Calculated properties

ThBe2H2 (space group P-3m1) by r2SCAN => atomic volume 11.6 Å³ per atom
PbBi2S4 (space group #166) by r2SCAN (remark: without LO-TO splitting) => highest Γ-point phonon frequency 256 cm^-1
InSn2F5 (space group #2) by r2SCAN => calculated EP at the smallest direct gap 1.90 eV
Na24BeTe7F12 (space group #38) by r2SCAN => magnetic moment 0.00 μB/atom
AgBiSCl2 (space group #63) by r²SCAN+rVV10 => calculated density 5.89 g/cm3, energy above the lowest-energy combination of other phases -25 meV atom⁻¹, E_coh 3.09 eV per atom
Li3AlBr6 (space group #146) by time-dependent LDA => main peak position of the TDDFT energy-loss function 18.7 eV
K3SbS4 (space group I-43m) by r2SCAN => r2SCAN-calculated ε_inf 3.68
Li2BeGe (space group #194) by r2SCAN => magnetic moment 0.00 μB/atom
Rb2ZnGeO4 (space group #7) by G0W0 from r²SCAN => G0W0-corrected r2SCAN minimum direct band gap 5.78 eV, Eg,dir − Eg (G0W0 on r2SCAN) 0.05 eV
SrS4O13 (space group C2/c) by r²SCAN, of the electrons alone, at long wavelengths => Δn 0.051, refractive index n 1.505
BiAlS3 (space group #40) by r²SCAN+rVV10 => calculated density 4.30 g/cm3, energy above the lowest-energy combination of other phases 51 meV atom⁻¹, E_coh 3.91 eV per atom
LaRu3Ge2 (space group P6/mmm) by r2SCAN => calculated density 9.27 g/cm3, energy above the lowest-energy combination of other phases 154 meV atom⁻¹, E_coh 5.56 eV per atom, density of states at the Fermi level 0.62 per eV per atom
Hg2Cd (space group #139) by r²SCAN, for the best-conducting or the mean polarisation => lowest plasmon energy for the most conductive or the average polarisation 6.73 eV
SrPtCd (space group #62) by r2SCAN => average C_abs/V of a small sphere in water (λ = 700–1350 nm) 6.8 μm² per μm³, average C_abs/V of a small sphere in water (λ = 400–700 nm) 21.0 μm² per μm³
TlPb2Te2Br (space group #139) by r²SCAN+rVV10 => calculated density 7.57 g/cm3, E_coh 3.12 eV per atom
LiBa2AlS4 (space group #11) by r²SCAN+rVV10, averaged at 300 K => average effective mass of holes 0.96 mₑ
zircon-type LuVO4 (space group I41/amd) by r2SCAN => static εr 11.6
AsO2 (space group #62) by HSE06 => magnetic moment 0.00 μB/atom
CsSeCN (space group #160) by r²SCAN+rVV10 => calculated lowest direct bandgap 4.26 eV
Li2MgBr4 (space group #121) by r²SCAN, of the electrons alone, at long wavelengths => Δn 0.005, refractive index n 1.656
CNOF5 (space group #8) by rev-vdW-DF2 => atomic volume 15.3 Å³ per atom
filled Re3B-type V3PN by r²SCAN+rVV10, for the best-conducting or the mean polarisation => lowest plasmon energy for the most conductive or the average polarisation 22.40 eV
BeInGaSe4 (space group I-4) by r2SCAN => calculated lowest direct bandgap 2.02 eV
LiZnGa (space group #187) by PBEsol => calculated density 5.15 g/cm3, density of states at the Fermi level 0.22 per eV per atom
ZnInPS (space group P-421m) by HSE06 => magnetic moment 0.00 μB/atom
Ca2Cu2I (space group #187) by PBEsol => resistivity ρ at 300 K 17.6 μΩ cm
Li2Be2SbAs (space group #115) by HSE06, on the structure from r²SCAN => HSE06 electronic dielectric constant 10.36
NaBiP2S6 (space group #4) by r2SCAN => magnetic moment 0.00 μB/atom
La4Pt2Au (space group #43) by r²SCAN, from the Fermi surface => average plasma frequency 1.66 eV
YPtGe (space group #62) by r2SCAN => calculated band gap 0.00 eV
PtIn2 (space group #225) by r2SCAN => atomic volume 21.9 Å³ per atom; vs measured: volume 21.37 Å³/atom (diffraction)
delafossite AgAlO2 (space group R-3m) by r2SCAN => bulk modulus B 174 GPa